Calculations on Cu5Co7 in P3m1 with GGA-PBEsol yield a theoretical density of 9.366 g/cm3, an avg. NN distance r<sub>NN</sub> of 2.441 Å, an a-axis length of 2.466 Å and an avg. NN distance at the Cu site (12 neighbors) of 2.496 Å.

With PET-OMAD-S (machine-learned potential), we obtain for B2 TaRu (pressure: 1.5 GPa) a V/N of 15 Å³ per atom. Experimentally, TaRu (Pm-3m) at ambient pressure has a volume of 16.19 Å³/atom (diffraction).

With GGA-PBEsol, we obtain for rock-salt YN in Fm-3m a V/N of 14 Å³ per atom. In experiments on it, the volume is 14.65 Å³/atom (diffraction).

With LAK, we obtain for RhPdNi<sub>2</sub>Ge<sub>2</sub> in P4mm (+1.5% [100] uniaxial strain) a computed bandgap energy of 0.0 eV.

With r²SCAN, we obtain for CsCdAs<sub>3</sub>O<sub>6</sub> in R3 a V/N of 20 Å³ per atom.

With LDA, we obtain for CoPd<sub>2</sub>IrGe<sub>8</sub> in C2 (remark: doubtful: it includes the strain energy of another functional's geometry) a formation energy from the elements of -0.2 eV/atom.

Calculations on CsMg2Cd2As3 in P4mm with rSCAN yield a computed smallest direct gap of 1.318 eV.

Calculations on fcc Cu with r²SCAN yield a N(E) within ~0.2 eV of E<sub>F</sub> of 0.282 states/eV per atom, a Fermi velocity averaged over the Fermi surface of 11.53 10⁵ m/s, a Hill shear modulus of 57.19 GPa, an E<sub>Hill</sub> of 153.6 GPa, an elastic tensor component C<sub>11</sub> of 201.1 GPa and an elastic tensor component C<sub>12</sub> of 143.8 GPa. Measurements on it find a shear modulus of 48.3 GPa (293 K, isotropic aggregate), a Young's modulus of 124 GPa (fcc), a C11 of 168.4 GPa (cubic, single crystal, 298 K) and a C12 of 122 GPa (cubic, 298 K).

With r2SCAN+D3(BJ), we obtain for AsAt<sub>3</sub> in R-3 (remark: without LO-TO splitting) a highest optical phonon frequency at Γ of 180 1/cm.

Calculations on Fe5Ga2Sn in I4/mmm with r²SCAN yield a magnetic moment per atom of 1.4 μ_B/atom.

Calculations on ZrIr2SiGe in I4mm (-3% uniaxial strain along [001]) with GGA-PBEsol yield a computed bandgap energy of 0.0 eV.

Calculations on Mo<sub>2</sub>RhCo in P4/mmm with GGA-PBEsol (remark: doubtful: the average over energy may be far from the value at the Fermi level itself, and can even change the other way) yield a N(E) within ~0.2 eV of E<sub>F</sub> of 0.666 states/eV per atom.

With HSE06, we obtain for InAt in Fm-3m a computed smallest direct gap of 1.295 eV, an orientationally averaged effective hole mass (harmonic average) of 0.219 m₀, a Hill shear modulus of 6.07 GPa, an E<sub>Hill</sub> of 15.89 GPa, an elastic tensor component C<sub>11</sub> of 33.95 GPa and an elastic tensor component C<sub>12</sub> of 3.80 GPa.

Calculations on RuGa<sub>2</sub> in Fddd (+0.5% equibiaxial strain in (001)) with B3PW91 yield a computed smallest direct gap of 1.851 eV.

With GGA-PBEsol, we obtain for Zr5Sb in Cmmm a V/N of 22 Å³ per atom.

Calculations on B19 MoIr in Pmma with GGA-PBEsol yield a N(E) within ~0.2 eV of E<sub>F</sub> of 0.666 states/eV per atom and a Fermi velocity averaged over the Fermi surface of 5.509 10⁵ m/s.

With HSE06+D3, we obtain for Ga<sub>8</sub>Se<sub>5</sub>S<sub>3</sub> in P3m1 (pressure: 1 GPa) a change in cell volume of -4.358 %.

With LDA+SOC, we obtain for KHgF<sub>3</sub> in Pm-3m a computed bandgap energy of 0.2 eV.

With HSE06, we obtain for Ag<sub>5</sub>Mg<sub>3</sub> in C2/m a N(E) within ~0.2 eV of E<sub>F</sub> of 0.250 states/eV per atom.

Calculations on Ti<sub>6</sub>RuTeSe in P-6 with r²SCAN yield a formation energy from the elements of -0.6 eV/atom.

Calculations on Ta<sub>8</sub>Nb<sub>2</sub>Pd in C2/m (+1.6% [010] uniaxial strain) with r²SCAN yield an a-axis length of 16.54 Å, a b lattice parameter of 3.370 Å, a c of 7.282 Å, a theoretical density of 14.75 g/cm3, an avg. NN distance r<sub>NN</sub> of 2.838 Å and a minimum first-shell distance around Nb of 2.843 Å.

Calculations on Pb<sub>2</sub>Zr<sub>3</sub>O<sub>8</sub> in C2/m with GGA-PBEsol yield an orientationally averaged effective hole mass (harmonic average) of 0.785 m₀.

Calculations on Fe<sub>2</sub>Ni<sub>7</sub> in P-62m (biaxially strained by +2.4% in the (10-10) plane, cell otherwise fixed) with EAM (force field) yield a strain energy per atom of 15.14 meV per atom and a direction-averaged in-plane stress σ<sub>ip</sub> (positive for tension) of 8.504 GPa.

With MN15-L, we obtain for α-Ta2C in P-3m1 a N(E) within ~0.2 eV of E<sub>F</sub> of 0.229 states/eV per atom.

Calculations on C<sub>5</sub>FeO<sub>5</sub> in C2/c (-2% equibiaxial strain in (001)) with LDA (remark: doubtful) yield a m<sub>e</sub>* of 5.23 m₀.

With SCAN+rVV10, we obtain for C<sub>18</sub>H<sub>4</sub>Cl<sub>4</sub>As<sub>4</sub>S<sub>4</sub> in P-1 (pressure: 2 GPa) a V/N of 14 Å³ per atom.

Calculations on EuZnIn in Imm2 (-0.8% equibiaxial strain in (001)) with GGA-PBEsol yield a magnetic moment per atom of 2.3 μ_B/atom. Experiment gives unstrained EuZnIn (alloy, Imma) a saturation moment per atom of 2.333 μB (in a saturating field, 5 K, magnetisation).

With HSE06, we obtain for IrO<sub>2</sub> in P4<sub>2</sub>/mnm (remark: doubtful: it includes the strain energy of another functional's geometry) a formation energy from the elements of -0.8 eV/atom. When it is measured, the formation enthalpy is -242.7 kJ/mol (298.15 K).

Calculations on Zr<sub>4</sub>HfMoN<sub>6</sub> in C2/m with r²SCAN yield a V/N of 13 Å³ per atom.

Calculations on SrMgZn<sub>2</sub>In<sub>2</sub> in P-3m1 with HSE06 (remark: without LO-TO splitting) yield a highest optical phonon frequency at Γ of 175 1/cm.

With GGA-PBEsol, we obtain for Mn2GeSe4 in I-42m a magnetic moment per atom of 0.0 μ_B/atom.

With GGA-PBEsol, we obtain for NbMoCu<sub>3</sub>Al<sub>3</sub> in Pmm2 a N(E) within ~0.2 eV of E<sub>F</sub> of 0.565 states/eV per atom.